According to PET-OMAD-S (machine-learned potential), Sn3N4 (P63) has a GH of 35.33 GPa, an E_Hill of 95.71 GPa, a ΔE relative to P31c of -2.59 meV atom⁻¹, a νH of 0.355, an empirically predicted hardness HV of 5.334 GPa and an isotropic aggregate VP of 5.155 km s⁻¹. When Sn3N4 (Fd-3m) is measured, the nanoindentation hardness is 13 GPa (polycrystal, load 0.003 N, nanoindentation). When Sn3N4 (γ, spinel, Fd-3m) is measured, the shear modulus is 64 GPa (nanoindentation). According to r²SCAN, YB3O6 (yttrium metaborate) (#72) (-2.4% biaxial strain in the (100) plane) has a calculated direct gap Eg,dir of 6.031 eV. According to GGA-PBEsol, Mg2CdZn2O5 (R3m) has a V/N of 12.6 Å3/atom. At the DFT-LDA level, a nanosheet of Bi2As2SeTe5 shows a calculated direct gap Eg,dir of 0.941 eV. According to SevenNet-l3i5 (machine-learned potential), CrMnBi2 (#58) has a GH of 21.34 GPa, an E_Hill of 55.70 GPa, a νH of 0.305, an isotropic aggregate VP of 2.834 km s⁻¹, a polycrystalline shear wave velocity of 1.501 km s⁻¹ and a Debye temperature from elastic constants of 175.6 K. According to GGA-PBEsol, α-quartz germanium oxide (#154) has a V/N of 13.6 Å3/atom. In the lab, it shows a volume of 13.54 Å³/atom (298 K, diffraction). At the r²SCAN level, B3P2As (#119) (-1% uniaxial strain along [100]) shows a lowest q = 0 optical phonon frequency ν_opt (minus sign if imaginary) of 220.6 cm-1. At the r²SCAN level, Pb3CoIrO6 (#167) shows a magnetic moment per atom of 0.00 μB/atom. According to r²SCAN, CsP4F13 (#82) (on the lattice of CsAs4F13) has a calculated direct gap Eg,dir of 5.146 eV. At the Stillinger-Weber (force field) level, ordered Cd0.6Hg0.4Te (#160) shows a lowest q = 0 optical phonon frequency ν_opt (minus sign if imaginary) of 24.79 cm-1. At the MACE-MPA-0 (machine-learned potential) level, Ta2Si3C5 (#156) (-0.75% uniaxial strain along [0001]) shows a V/N of 11.9 Å3/atom. According to HSE06@PBE, SnO2 (stannic oxide) (#154) has a calculated band gap Eg of 3.38 eV. Experimentally, SnO2 (phase not stated) has a band gap of 3.5 eV (before swift heavy ion irradiation). According to GGA-PBEsol, KBaZrNbO6 (F-43m) has a formation energy from the elements of -3.05 eV/atom. According to revPBE, Li2ScAlO4 (#164) (remark: without LO-TO splitting) has a highest-frequency Γ mode without LO–TO splitting of 916 cm-1. According to DFT-LDA, MnCrAl2 (Fm-3m) (remark: without LO-TO splitting) has a highest-frequency Γ mode without LO–TO splitting of 350 cm-1. According to GGA-PBEsol, C15 TaV2 (Fd-3m) (+2% uniaxial strain along [001]) has a calculated band gap Eg of 0.00 eV. Measurements on unstrained TaV2 (C-15, Fd-3m) find a band gap of 0 eV (a metal, no gap). At the r2SCAN+rVV10 level, HfPI (#156) shows a formation energy from the elements of -1.03 eV/atom. At the PBE0 level, Sc4GaN5 (R-3m) shows a calculated direct gap Eg,dir of 3.178 eV. At the PET-OMat-S (machine-learned potential) level, Ag2Cu3NiSn2 (#6) (-1.5% uniaxial strain along [010]) shows a V/N of 15.9 Å3/atom. At the GGA-PBEsol level, zinc-blende GaP (F-43m) (+1% uniaxial strain along [110]) shows a hole eff. mass (directional harmonic avg.) of 0.212 m_0, an energy relative to the unstrained structure of 0.806 meV atom⁻¹ and a uniaxial tensile stress (negative in compression) of 1.348 GPa. Measurements on unstrained GaP (F-43m) find a hole mass of 0.6 m_e (single value). At the PET-OMat-S (machine-learned potential) level, BAlAs2 (P3m1) shows a V/N of 18.7 Å3/atom. At the GGA-PBEsol level, Fe6PtNi (P4/mmm) (-2.25% biaxial strain in the (110) plane) shows a density of states within about 0.2 eV of the Fermi energy of 1.028 states/eV per atom, a spin polarization near the Fermi level of -55.74 %, a largest local spin magnetic moment μ_spin of 2.662 μ_B, an energy relative to the unstrained structure of 8.264 meV atom⁻¹ and a mean in-plane stress σ∥ (positive = tensile) of -4.691 GPa. According to GGA-PBE, a nanosheet of ZrTe2 (zirconium(IV) telluride) (remark: without LO-TO splitting) has a highest-frequency Γ mode without LO–TO splitting of 211 cm-1. According to DFT-LDA, InGaTe2 (P-6m2) has a formation energy from the elements of -0.29 eV/atom.